First-principles data

DFT (PBEsol) gives TiWO5 [Pmm2] (remark: doubtful: it includes the strain energy of another functional's geometry) a ΔHf of -2.45 eV/atom.
DFT (PBEsol) gives C40 NbSi2 a ΔHf of -0.66 eV/atom. Measurements on NbSi2 (P6422) find a formation enthalpy of -161 kJ/mol (give or take 0.017, at 298 K).
DFT (PBE) gives TaCo2Al [P4/mmm] (remark: doubtful: it includes the strain energy of another functional's geometry) a ΔHf of -0.35 eV/atom.
DFT (PBEsol) gives ordered Cd0.25Zn0.75O [Pm] a ΔHf of -1.35 eV/atom.
PBE+D3(BJ) predicts that TiVS4 [P2/m] has a ΔHf of -1.18 eV/atom.
PET-OMAD-S (machine-learned potential) predicts that In3PAs2 [Imm2] has a ΔHf of -0.20 eV/atom.
DFT (PBE) gives merenskyite (PdTe2) (remark: doubtful: it includes the strain energy of another functional's geometry) a ΔHf of -0.27 eV/atom. When it is measured, the formation enthalpy is -75.75 kJ/mol, or -0.2617 eV/atom (298.15 K, solution calorimetry).
DFT (PBE) predicts that In3Ga3P3SbAs2 [Cm] (remark: doubtful: it includes the strain energy of another functional's geometry) has a ΔHf of -0.20 eV/atom.
PET-OMat-S (machine-learned potential) gives Ge3C [P-6m2] a ΔHf of 0.56 eV/atom.
DFT (PBEsol) predicts that La2ScAlO6 [R-3] has a ΔHf of -3.53 eV/atom.
MACE-MPA-0 (machine-learned potential) gives ordered In0.5Ga0.5P0.25As0.5Sb0.25 [Pmm2] a ΔHf of -0.23 eV/atom.
DFT (PBE) gives TlGaTe2 [I4/mcm] a ΔHf of -0.37 eV/atom.